Simulation summary

compound & space group & system & theory & remark & result & lab value \\
\hline
tetragonal PbTiO₃ & P4mm, #99 & -1% uniaxial deformation along [100] & DFT (PBEsol) & - & volume 13 Å³/atom & unstrained PbTiO3 (P4mm): volume 12.67 Å³/atom (158 K, diffraction) \\
CuAgCoBr₄ & I4̄, #82 & +1.5% uniaxial deformation along [110] & hybrid DFT (HSE06) & - & largest spin moment on one atom 2.657 μB & - \\
FeHCl₆ & C2/m, #12 & at p = 2 GPa & v2-sregTM & - & magnetic moment 0.0 μB/atom & - \\
Hg₃Se₂Te & Imm2, #44 & - & rMGGAC & doubtful: the gap is so narrow that the bands may be inverted & hole mass (harmonic mean over directions) 0.073 m_e & - \\
ordered LiSe₀.₇₅S₀.₂₅ & P3m1, #156 & shear strain of +5.4% between the [0001] and [112̄0] directions & hybrid DFT (HSE06) & - & calculated smallest direct gap 1.385 eV; energy relative to the unstrained cell 1.081 meV/atom; shear stress 0.371 GPa & - \\
TaPd₂Zn & P4/mmm, #123 & - & HISS & - & volume 15 Å³/atom & - \\
ordered CaHf₀.₅Zr₀.₅Sb₀.₅P₁.₅ & Pm, #6 & +1% biaxial strain parallel to (001), zero out-of-plane strain & DFT (PBEsol) & - & density of states within about 0.2 eV of the Fermi level 0.193 states/eV per atom; energy relative to the unstrained cell 2.377 meV/atom; mean in-plane stress, positive in tension 1.719 GPa & - \\
Ba3V2O8 & R-3m & +1.5% uniaxial strain along [1-100] & DFT (r2SCAN) & - & energy relative to the unstrained cell 0.871 meV/atom; uniaxial stress, positive in tension 1.167 GPa & - \\
K4InI3Br2 & C2/m & +3% uniaxial strain along [010] & DFT (PBEsol) & - & lowest optical phonon at the zone centre (negative if imaginary) 12.98 cm⁻¹; mean electronic relative permittivity 3.456; long-wavelength refractive index (mean over directions) 1.859 & - \\
Cs₂MgGeTe₄ & I4̄2m, #121 & - & DFT (PBEsol) & - & elastic Debye temperature 128.6 K & - \\
Ca2SiTe4 & I-42m & - & AM05 & - & formation energy -0.8 eV/atom & - \\
ScInS₃ & R3c, #161 & - & DFT (r2SCAN) & - & formation energy -1.5 eV/atom & - \\
ordered Ti₀.₅Zr₀.₅S₀.₅Se₁.₅ & P3m1, #156 & - & rVV10 & - & volume 24 Å³/atom & - \\
MgTiPtZn & F-43m & - & SOGGA11 & without LO-TO splitting & highest zone-center phonon 279 cm-1 & - \\
Mn₂GaB₆ & R3̄m, #166 & - & PBEsol+DMFT & - & calculated band gap 0.0 eV & - \\
LiVCoAl & F4̄3m, #216 & - & DFT (r2SCAN) & - & formation energy -0.2 eV/atom & - \\
delta′-NbN & P63/mmc & at 5 GPa & DFT (r2SCAN) & - & density of states within about 0.2 eV of the Fermi level 0.176 states/eV per atom; mean Fermi velocity 4.683 10⁵ m/s; shear modulus (Hill average) 222.7 GPa; Young's modulus (Hill average) 552.7 GPa; elastic constant C11 650.0 GPa; elastic constant C12 239.7 GPa & NbN (hexagonal epsilon-NbN, P63/mmc) at ambient pressure: shear modulus 200.5 GPa (ceramic, 300 K, ultrasonic interferometry); NbN (ε, hexagonal, P63/mmc) at ambient pressure: Young's modulus 480 GPa \\
YCr₂GeSi & I4mm, #107 & - & DFT (r2SCAN) & not the ground state & density of states within about 0.2 eV of the Fermi level 0.428 states/eV per atom; spin polarisation near the Fermi level -4.97 %; largest spin moment on one atom 3.230 μB & - \\
TaCu₂Ga₃ & P4/mmm, #123 & - & DFT (r2SCAN) & - & volume 14 Å³/atom & - \\
ZnPbAsSb & Cc, #9 & at the lattice parameters of ZnSnAsSb & hybrid DFT (HSE06) & doubtful & calculated band gap 0.2 eV & - \\
Te & Pm-3m & at 4.5 GPa & PET-OMAD-S (machine-learned potential) & - & volume 29 Å³/atom & Te (P3221) at ambient pressure: volume 33.77 Å³/atom (diffraction) \\
Ba₃SSe₂ & P3̄m1, #164 & - & DFT (r2SCAN) & - & formation energy -2.4 eV/atom & - \\
ordered WNbGe₀.₅Si₃.₅ & P4mm, #99 & - & HSEsol & - & volume 14 Å³/atom & - \\
ordered Zr₀.₅Ti₀.₅O₂Br₂ & C2, #5 & - & HSE06+D3(BJ) & - & volume 21 Å³/atom & - \\